Nb3VO10 (Pm) was studied in MACE-MPA-0+D3(BJ) (machine-learned potential), where its V/N equals 14 Å³/atom.
Within LDA, Hf2Ga (I4/mmm) is found to have a density of electronic states g(E) within roughly 0.2 eV on either side of the Fermi level of 0.475 states/eV per atom and a mean Fermi velocity ⟨v_F⟩ of 5.032 10⁵ m/s.
Within r2SCAN, chalcopyrite AgAlS2 (under 1 GPa pressure) (remark: without LO-TO splitting) is found to have a highest-frequency Γ mode without LO–TO splitting of 450 1/cm.
Within N12, ZnTe (I4/m) is found to have a computed direct gap E_g,dir of 1.207 eV. Experiment gives ZnTe (zinc blende, F-43m) a band gap of 2.25 eV.
CsRbKSb (F-43m) was studied in r2SCAN, where its lowest optical phonon frequency at Γ (imaginary shown as negative) equals 48.72 1/cm, its orientation-averaged phonon thermal conductivity at 300 K equals 0.363 W/(m K) and its isotropic average of the lattice thermal conductivity tensor at 300 K in the absence of isotopic disorder equals 0.363 W/(m K).
tetragonal Cu2HgI4 was studied in PET-MAD-S 1.6 (machine-learned potential), where its V/N equals 33 Å³/atom. Experiment gives it a volume of 32.45 Å³/atom (diffraction).
TiMo (Imma) was studied in LDA, where its density of electronic states g(E) within roughly 0.2 eV on either side of the Fermi level equals 1.250 states/eV per atom and its mean Fermi velocity ⟨v_F⟩ equals 3.214 10⁵ m/s.
Within r2SCAN+D3(BJ)-ATM, Be2ZnCdTe4 (Pm) is found to have a V/N of 26 Å³/atom.